First-principles data

Sc3AgGa5 in P-62m, no. 189; PBEsol; resistivity from phonons at 300 K (in the basal plane) 61.84 μΩ cm; resistivity from phonons at 300 K (along c) 55.83 μΩ cm; electron-phonon coupling constant λ 0.905; electrons' mean free path at 300 K 4.265 nm
Ba2MgCu in R3m, no. 160; r2SCAN; resistivity from phonons at 300 K (in the basal plane) 46.05 μΩ cm; resistivity from phonons at 300 K (along c) 64.89 μΩ cm; electron-phonon coupling constant λ 0.421; electrons' mean free path at 300 K 4.557 nm
Hf4N3 in I4/mmm, no. 139, on the lattice of Nb4N3; PBEsol; resistivity from phonons at 300 K (in the basal plane) 27.18 μΩ cm; resistivity from phonons at 300 K (along c) 24.18 μΩ cm; electron-phonon coupling constant λ 0.571; electrons' mean free path at 300 K 5.624 nm
TiPd in P4/nmm, no. 129; r2SCAN; resistivity from phonons at 300 K (in the basal plane) 21.59 μΩ cm; resistivity from phonons at 300 K (along c) 38.04 μΩ cm; electron-phonon coupling constant λ 0.395; electrons' mean free path at 300 K 5.452 nm
HfGe in P63/mmc; r2SCAN; resistivity from phonons at 300 K (in the basal plane) 19.62 μΩ cm; resistivity from phonons at 300 K (along c) 13.49 μΩ cm; electron-phonon coupling constant λ 0.111; electrons' mean free path at 300 K 28.11 nm [observed: HfGe (Pnma): resistivity = 160 μΩ cm (polycrystal, 293 K, four-probe)]
CaRh2GaGe in I4mm, no. 107; r2SCAN; resistivity from phonons at 300 K (in the basal plane) 21.15 μΩ cm; resistivity from phonons at 300 K (along c) 12.01 μΩ cm; electron-phonon coupling constant λ 0.289; electrons' mean free path at 300 K 9.265 nm
ScTiCu4Al2 in P4/mmm, no. 123; r2SCAN; resistivity from phonons at 300 K (in the basal plane) 12.91 μΩ cm; resistivity from phonons at 300 K (along c) 13.01 μΩ cm; electron-phonon coupling constant λ 0.195; electrons' mean free path at 300 K 13.35 nm
TiMoN2 in P312; r2SCAN; resistivity from phonons at 300 K (in the basal plane) 69.52 μΩ cm; resistivity from phonons at 300 K (along c) 123.6 μΩ cm; electron-phonon coupling constant λ 0.674; electrons' mean free path at 300 K 2.849 nm